Volume: theory against experiment

C5H8ON2F4 (C2/c): experiment: 9.04 Å³/atom (93 K, diffraction) | calculated: HSE06+D3 9.35 Å³/atom; PET-OMat-S+D3(BJ) (machine-learned potential) 9.154 Å³/atom; r2SCAN+rVV10 8.448 Å³/atom; r2SCAN+D3(BJ) 8.67 Å³/atom; LDA 7.957 Å³/atom; rVV10 8.652 Å³/atom
MnB2 (P6/mmm): experiment: 7.93 Å³/atom (diffraction); 7.92 Å³/atom (diffraction) | calculated: SOGGA11 8.176 Å³/atom; MS0 7.741 Å³/atom; AM05 7.388 Å³/atom; SevenNet-l3i5 (machine-learned potential) 7.492 Å³/atom; r2SCAN 7.875 Å³/atom; LDA 7.173 Å³/atom; PBEsol 7.421 Å³/atom; optB88-vdW 7.7 Å³/atom
RbC2N3 (P21/c): experiment: 16.72 Å³/atom (diffraction) | calculated: r2SCAN 16.88 Å³/atom
MgAg2Cd (Fm-3m): experiment: 18.29 Å³/atom (diffraction) | calculated: PET-OMat-S (machine-learned potential) 18.96 Å³/atom; PET-MAD-S 1.6 (machine-learned potential) 18.33 Å³/atom; PBEsol 17.85 Å³/atom; r2SCAN 18.3 Å³/atom; PBE 18.92 Å³/atom; rSCAN 18.29 Å³/atom; MACE-MPA-0 (machine-learned potential) 18.88 Å³/atom; LDA 17.05 Å³/atom